Simulation summary

trigonal Mo2WS4Se2 [#156] was studied in DFT (r2SCAN) (remark: doubtful: it includes the strain energy of another functional's geometry), where its E_form equals -0.8 eV atom⁻¹.
Within hybrid DFT (HSE06), In2Hf3N4 [P-3m1] is found to have an E_form of -0.5 eV atom⁻¹.
cubic Pd7Ta [#225] was studied in DFT-PBEsol, where its E_form equals -0.3 eV atom⁻¹.
Within SOGGA, Sn5C4O [R-3m] is found to have an E_form of 0.7 eV atom⁻¹.
cubic HfK2PoO6 [#225] was studied in SCAN, where its E_form equals -2.1 eV atom⁻¹.
Within rev-vdW-DF2, monoclinic W8Ta2Hf [#12] (remark: doubtful: it includes the strain energy of another functional's geometry) is found to have an E_form of 0.0 eV atom⁻¹.
trigonal Zr2W2Se3Te5 [#156] was studied in rev-vdW-DF2, where its E_form equals -0.5 eV atom⁻¹.
Within PET-OMat-S (machine-learned potential), hexagonal nickel diselenide [#194] (remark: doubtful: it includes the strain energy of another functional's geometry) is found to have an E_form of -0.1 eV atom⁻¹. When NiSe2 (Pa-3) is measured, the formation enthalpy is -108.9 kJ/mol, or -0.3762 eV/atom (298 K, quoted from Gmelin's Handbook of Inorganic Chemistry).